Compound & Symmetry & System & Functional & Mean atomic volume [A^3/atom] & measured \\
\hline
LuNi2Be2 & I4/mmm & no spin & DFT (r2SCAN) & 12.5 & - \\
BaZnCl4 & I41/a & - & r2SCAN+rVV10 & 27.4 & BaZnCl4 (Pbcn): volume = 28.37 Å³/atom (diffraction) \\
Co2Ni3Zn5 & C2221 & - & DFT (r2SCAN) & 12.1 & - \\
NaMgSCl7 & R3 & - & DFT (r2SCAN) & 33.6 & - \\
LiLuTe2 & P-421m & - & r2SCAN+rVV10 & 28.3 & - \\
Rb3BO3 & P63/m & - & DFT (PBE) & 24.9 & - \\
Ba2PdZn3As4 & P-4m2 & - & r2SCAN+rVV10 & 22.4 & - \\
TlCuHgSe2 & I-4m2 & - & r2SCAN+rVV10 & 23.7 & - \\
NiP2O6 & C2 & - & DFT (PBE) & 27.9 & - \\
K2CrO3 & Cmc21 & - & r2SCAN+U & 18.2 & - \\
Li2MgMn3N3 & P21/m & - & DFT (r2SCAN) & 10.8 & - \\
Lu2AuIn & Fm-3m & - & DFT (r2SCAN) & 23.2 & - \\
Li2Si2O5 & Aem2 & - & DFT (r2SCAN) & 11.5 & Li2Si2O5 (Ccc2): volume = 11.23 Å³/atom (293 K, diffraction) \\
LiLuGe & P63mc & - & DFT (r2SCAN) & 18.6 & - \\
ThZrFe4 & F-43m & - & DFT (r2SCAN) & 16.2 & - \\
LiSnBi & F-43m & - & DFT (r2SCAN) & 25.8 & - \\
SrSiF6 & Cmc21 & - & DFT (r2SCAN) & 13.0 & - \\
NOCl & Pnma & - & r2SCAN+D4 & 18.5 & - \\
TlBaO2Br & C2/m & - & DFT (r2SCAN) & 24.3 & - \\
Ca5Ti5Ge2F38 & P-1 & - & r2SCAN+U & 15.6 & - \\
KLaPdO3 & C2/m & - & DFT (r2SCAN) & 16.0 & volume = 15.97 Å³/atom (294 K, diffraction) \\
CsYCdTe3 & Cmcm & - & r2SCAN+rVV10 & 37.0 & - \\
Mg5(OH)10·18H2O & P1 & - & DFT (r2SCAN) & 7.0 & - \\
Y2Pd2Pb & P4/mbm & - & DFT (PBEsol) & 21.8 & volume = 21.95 Å³/atom (diffraction) \\